Computed values

## BaY2O2 (I4/mmm)
hybrid DFT (HSE06) results
density of states within about 0.2 eV of the Fermi energy: 0.395 states/eV per atom
G_VRH: 19.02 GPa
modulus of elasticity (Hill average): 48.39 GPa
elastic stiffness coefficient c11: 83.70 GPa
elastic stiffness coefficient c12: 14.86 GPa
elastic stiffness coefficient c13: 16.77 GPa

## CaRhSiN (No. 129)
MS-PBEl results
enthalpy of formation: -1.0 eV per atom

## Sr₄SbTe₂Cl (No. 139), (100)-plane biaxial strain: +1.2%
DFT (r2SCAN) results
E_strained − E_unstrained: 2.390 meV per atom
average in-plane normal stress (+ tensile, − compressive): 0.846 GPa

## Ba₂YTaO₆ (No. 12)
WC results
enthalpy of formation: -3.4 eV per atom

## LaGaAl (No. 38)
hybrid DFT (HSE06) results
density of states within about 0.4 eV of the Fermi energy: 0.445 states/eV per atom

## Hf₆TeSe₃ (No. 38), (001)-plane biaxial strain: +1%
HSE06+D3(BJ) results
atomic volume: 21 A^3/atom

## GaB₄As₅ (No. 8)
DFT (r2SCAN) results
mean bond length at the B site for 4-fold coordination: 2.103 Å

## ZrHfIr₆ (No. 123)
DFT-PBEsol results
wavenumber of the lowest-lying optical phonon at the Brillouin zone centre (negative if imaginary): 116.1 cm^-1
phonon-limited in-plane resistivity ρ_ab at 300 K: 11.01 micro-ohm cm
ρ_ph(300 K) along c: 10.87 micro-ohm cm
λ_ep: 0.399
electron MFP at 300 K: 9.451 nm

## BeS (No. 136), (001)-plane biaxial strain: +3%
PET-MAD-S 1.6 (machine-learned potential) results
atomic volume: 16 A^3/atom

## KCl (P63/mmc)
DFT (r2SCAN) results
wavenumber of the lowest-lying optical phonon at the Brillouin zone centre (negative if imaginary): 67.38 cm^-1

## BaSi2 (P4332), +2% biaxial strain in the (111) plane, other dimensions held
DFT (LDA) results
remark: without LO-TO splitting
highest-frequency Γ mode without LO–TO splitting: 356 cm^-1
lab value: BaSi2 (orthorhombic, Pnma): highest zone-centre phonon 486 cm⁻¹ (film, Raman microscopy)

## Mg6Se5S (P-62m)
DFT (r2SCAN) results
atomic volume: 20 A^3/atom

## delafossite AgAlO2 (R-3m), +1% biaxial strain in the (0001) plane, other dimensions held
MVS results
calculated energy band gap: 2.0 eV
lab value: unstrained AgAlO2 (R-3m): optical gap 3.6 eV (powder, diffuse reflectance)

## TaW₂ReP₄ (No. 5)
DFT-PBEsol results
calculated energy band gap: 0.0 eV

## Hf₄AlSiC₂ (No. 187), same cell size and shape as Ti₄AlSiC₂
DFT (r2SCAN) results
phonon-limited in-plane resistivity ρ_ab at 300 K: 13.95 micro-ohm cm
ρ_ph(300 K) along c: 18.99 micro-ohm cm
λ_ep: 0.279
electron MFP at 300 K: 10.21 nm

## PbZnSeTe (No. 9)
DFT-PBEsol results
polycrystalline transverse sound velocity: 1.374 km s⁻¹
Debye temperature (elastic): 150.3 K